[r2SCAN] CdHgZn2Te4 (R3m): unit-cell edge length a = 4.477 Å, unit-cell edge length c = 44.11 Å, crystallographic density Dx = 6.208 g/cm^3, mean nearest-neighbour (NN) spacing = 2.712 Å
[r2SCAN] Al2S3 (I41md): unit-cell edge length a = 6.732 Å, unit-cell edge length c = 10.56 Å, crystallographic density Dx = 2.083 g/cm^3, mean nearest-neighbour (NN) spacing = 2.228 Å, min. NN distance for Al = 2.200 Å; vs experimental value: Al2S3 (wurtzite, P63mc): density 2.55 g/cm³
[HSE06] ordered PtS0.5Se0.5 (P-4m2), uniaxial strain ∥ [110]: -3%: unit-cell edge length a = 3.579 Å, unit-cell edge length c = 6.234 Å, crystallographic density Dx = 10.44 g/cm^3, mean nearest-neighbour (NN) spacing = 2.354 Å, d_min(S–first shell) = 2.334 Å, longest S–neighbour distance in the first coordination sphere = 2.334 Å
[r2SCAN] RbTe (Pbam): unit-cell edge length a = 5.888 Å, cell length b = 11.20 Å, unit-cell edge length c = 4.888 Å, crystallographic density Dx = 4.392 g/cm^3, mean nearest-neighbour (NN) spacing = 3.226 Å; vs experimental value: a = 11.151, b = 5.854, c = 4.821 Å (Rietveld refinement of powder diffraction data, on the paper's own axes)
[HSE06] MgBeZn2Te4 (R3m): unit-cell edge length a = 4.300 Å, unit-cell edge length c = 42.62 Å, crystallographic density Dx = 4.924 g/cm^3, mean nearest-neighbour (NN) spacing = 2.595 Å, d_min(Te–first shell) = 2.431 Å, longest Te–neighbour distance in the first coordination sphere = 2.805 Å
[r2SCAN] Pb2SnZnS4 (Pm): unit-cell edge length a = 7.034 Å, cell length b = 3.825 Å, unit-cell edge length c = 8.803 Å, crystallographic density Dx = 5.349 g/cm^3, mean nearest-neighbour (NN) spacing = 2.502 Å, β angle of the conventional unit cell = 107.7 deg
[r2SCAN] SrMgAg2Zn2 (P-3m1): unit-cell edge length a = 4.540 Å, unit-cell edge length c = 7.286 Å, crystallographic density Dx = 5.852 g/cm^3, mean nearest-neighbour (NN) spacing = 2.814 Å
[r2SCAN+D3(BJ)] Ti3Se2S4 (C2/m), at 1 GPa: unit-cell edge length a = 5.945 Å, cell length b = 10.29 Å, unit-cell edge length c = 5.739 Å, crystallographic density Dx = 4.064 g/cm^3, mean nearest-neighbour (NN) spacing = 2.430 Å, d_min(Se–first shell) = 2.525 Å
[r2SCAN] chalcopyrite AgGaS2, uniaxial strain ∥ [001]: -1.5%: unit-cell edge length a = 5.790 Å, unit-cell edge length c = 10.24 Å, crystallographic density Dx = 4.679 g/cm^3, mean nearest-neighbour (NN) spacing = 2.353 Å, d_min(Ag–first shell) = 2.558 Å, longest Ag–neighbour distance in the first coordination sphere = 2.558 Å; vs experimental value: unstrained AgGaS2 (I-42d): a = 5.74, c = 10.26 Å (powder XRD); unstrained AgGaS2 (chalcopyrite, I-42d): density 4.72 g/cm³ (X-ray)
[r2SCAN] ordered W0.75Mo0.25C (Amm2): unit-cell edge length a = 2.912 Å, cell length b = 5.663 Å, unit-cell edge length c = 10.09 Å, crystallographic density Dx = 13.89 g/cm^3, mean nearest-neighbour (NN) spacing = 2.195 Å
[HSE06+D3] HBr phase III (Cmc21): unit-cell edge length a = 6.598 Å, cell length b = 5.411 Å, unit-cell edge length c = 5.611 Å, crystallographic density Dx = 2.683 g/cm^3, mean nearest-neighbour (NN) spacing = 1.438 Å, d_min(H–first shell) = 1.438 Å; vs experimental value: a = 6.12, b = 5.44, c = 5.614 Å (diffraction, on the paper's own axes); HBr (cubic, Fm-3m): density 2.78 g/cm³ (100 K)
[r2SCAN] HfTiZnIn (P4mm), +1.2% equibiaxial strain in (001): unit-cell edge length a = 3.024 Å, unit-cell edge length c = 8.067 Å, crystallographic density Dx = 9.150 g/cm^3, mean nearest-neighbour (NN) spacing = 2.849 Å, d_min(Ti–first shell) = 2.759 Å, longest Ti–neighbour distance in the first coordination sphere = 3.024 Å
[PBEsol] MgZn2O3 (P3m1): unit-cell edge length a = 3.231 Å, unit-cell edge length c = 7.867 Å, crystallographic density Dx = 4.741 g/cm^3, mean nearest-neighbour (NN) spacing = 1.970 Å
[r2SCAN] Cu2GeS3 (Imm2): unit-cell edge length a = 3.749 Å, cell length b = 11.10 Å, unit-cell edge length c = 5.276 Å, crystallographic density Dx = 4.474 g/cm^3, mean nearest-neighbour (NN) spacing = 2.247 Å; vs experimental value: Cu2GeS3 (tetragonal): density 4.46 g/cm³ (experimental, not X-ray)
[r2SCAN] CaLaRu2Sn2 (P4mm): unit-cell edge length a = 4.592 Å, unit-cell edge length c = 6.978 Å, crystallographic density Dx = 6.982 g/cm^3, mean nearest-neighbour (NN) spacing = 2.818 Å, d_min(Ru–first shell) = 2.682 Å, longest Ru–neighbour distance in the first coordination sphere = 2.686 Å
[r2SCAN] Cu4Zn2Sn2Se7S (P1): unit-cell edge length a = 6.594 Å, cell length b = 6.917 Å, unit-cell edge length c = 7.954 Å, crystallographic density Dx = 5.525 g/cm^3, mean nearest-neighbour (NN) spacing = 2.394 Å, d_min(Zn–first shell) = 2.371 Å